Simulation summary

Stillinger-Weber (force field) run on Zn2STe [P3m1, No. 156], +2% biaxial strain in the (0001) plane finished: volume = 24.8 Å3/atom
optB88-vdW run on rock-salt ZrC [Fm-3m] finished: volume = 13.0 Å3/atom [experimental value: volume 12.98 Å³/atom (298 K, diffraction)]
DFT-PBEsol run on KCuP [P63/mmc] finished: volume = 22.1 Å3/atom
DFT-PBE run on NaCl-type LiH finished: volume = 8.0 Å3/atom [experimental value: volume 8.45 Å³/atom (diffraction)]